DFT results

palladium (#225) / LDA / second-order elastic constant C44: 86.98 GPa / Poisson's ratio (Voigt–Reuss–Hill average): 0.380 / aggregate compressional wave velocity VP: 4.945 km s⁻¹ / transverse wave speed cT in a polycrystalline solid: 2.174 km s⁻¹ / Debye characteristic temperature from elastic data: 302.0 K [lab value: C44 70.8 GPa (fcc, single crystal), Poisson's ratio 0.39 (fcc, 298 K, annealed), longitudinal speed of sound 4540 m/s (fcc, 293 K), transverse speed of sound 1.958 km/s (298 K, quasi-isotropic), Debye temperature 275 K (fcc, 298 K, calorimetric)]
Zn2SbBr (R-3m) / PBE / average DOS within approximately ±0.2 eV of the Fermi level: 0.285 states/eV per atom / avg. Fermi velocity vF: 7.756 10⁵ m/s
R8 Ge (R-3) / PBE / density: 5.574 g/cm³ / mean nearest-neighbour distance: 2.513 Å / a: 10.02 Å / c-axis lattice parameter: 5.971 Å / shortest interatomic distance involving Ge: 2.509 Å [lab value: Ge (fcc, Fd-3m): density 5.32 g/cm³ (293 K)]
Pd5PtFe6 (#123), -2.4% uniaxial deformation along [100] / LDA / magnetic moment: 1.59 Bohr magnetons per atom
AlMnO3 (#2) / PBE / a: 4.813 Å / lattice constant b: 4.947 Å / c-axis lattice parameter: 5.191 Å / density: 4.471 g/cm³ / mean nearest-neighbour distance: 1.874 Å / shortest Mn–neighbor distance in the first coordination shell: 1.871 Å
Mg6As3Bi (#166), +0.75% (0001) biaxial strain / PBEsol / average volume per atom: 25.0 Å3/atom
Au4SrCTe (#160) / PW91 / average DOS within approximately ±0.2 eV of the Fermi level: 0.644 states/eV per atom
RuSnSe4 (#65), cell parameters taken from PbRuSe4 / PBE / average DOS within approximately ±0.4 eV of the Fermi level: 0.954 states/eV per atom / largest on-site spin moment: 0.328 μ_B
ZrAsBr, 2D sheet / PBEsol (remark: doubtful) / electron affinity (EA): 4.43 eV
fcc iridium, -0.75% (111) biaxial strain / LAK / average volume per atom: 14.5 Å3/atom [lab value: unstrained Ir (Fm-3m): volume 14.15 Å³/atom (diffraction)]
PbLi (#59) / PET-MAD-S 1.6 (machine-learned potential) / relative energy vs. P-6m2 ordering: 13.49 meV/atom
BaPSe3 (P21/c) / PBE (remark: doubtful) / hole eff. mass (directional harmonic avg.): 1.038 m_e
PbBaSi2O6 (#38) / PBE (remark: doubtful: it relaxed to a cell whose proportions differ from the given one's by over 8%) / calculated VBM–CBM gap: 2.65 eV
PdNi3 (Pmmm) / PBEsol / magnetic moment: 0.59 Bohr magnetons per atom [lab value: Ni0.75Pd0.25 (alloy, Fm-3m): saturation moment per atom 0.59 μB]
ordered CdSe0.5S0.5 (#115), -0.75% (001) biaxial strain / HSEsol / calculated direct gap Eg,dir: 1.542 eV
silicon diselenide (#122) / PET-OMat-S+D3(BJ) (machine-learned potential) / wavenumber of the lowest-lying optical phonon at the Brillouin zone centre (negative if imaginary): 70.62 1/cm